Simulation summary

We ran DD-RSH-CAM on 3R-MoSSe in R3m (pressure: 2 GPa) and found that its calculated E$_{g}$^dir is 2.036 eV.
When BiRhI$_{6}$ in C2 is calculated with RS-DDH+SOC, the calculated E$_{g}$^dir is 2.006 eV.
When Rb3TaO8 in I-42m is calculated with DFT-PBEsol, the calculated E$_{g}$^dir is 3.343 eV.
When InB$_{3}$N$_{4}$ in P$\bar{4}$3m (biaxially strained by +2% in the (111) plane) is calculated with DFT-HSE06, the calculated E$_{g}$^dir is 4.490 eV.
When PbHg$_{2}$MgTe$_{4}$ in I$\bar{4}$ is calculated with DFT-HSE06, the calculated E$_{g}$^dir is 1.873 eV.
We ran r²SCAN0 on BeZn4S4Se in R3m and found that its calculated E$_{g}$^dir is 4.075 eV.
When LiO in P4$_{2}$/mnm (pressure: 20 GPa) is calculated with DFT-PBEsol, the calculated E$_{g}$^dir is 3.254 eV. In experiments on LiO (P63/mmc) at ambient pressure, the optical gap is 3.0 eV (powder, 295 K, UV/Vis diffuse reflectance).
When Sr3SbBr3 in Pm-3m (on the lattice of Sr3AsBr3) is calculated with DFT-HSE06, the calculated E$_{g}$^dir is 2.040 eV.
When AgAlSTe in I2$_{1}$2$_{1}$2$_{1}$ is calculated with LC-ωPBE, the calculated E$_{g}$^dir is 6.668 eV.
When BaFI in P$\bar{6}$m2 is calculated with DFT-HSE06, the calculated E$_{g}$^dir is 4.527 eV.
We ran mBJ on Al$_{2}$BiSbO$_{8}$ in Cmmm and found that its calculated E$_{g}$^dir is 1.699 eV.
When Sn$_{2}$TiS$_{2}$Se$_{4}$ in P$\bar{3}$m1 is calculated with DFT (LDA) (remark: doubtful: the gap is so narrow that the bands may be crossed or inverted), the calculated E$_{g}$^dir is 0.158 eV.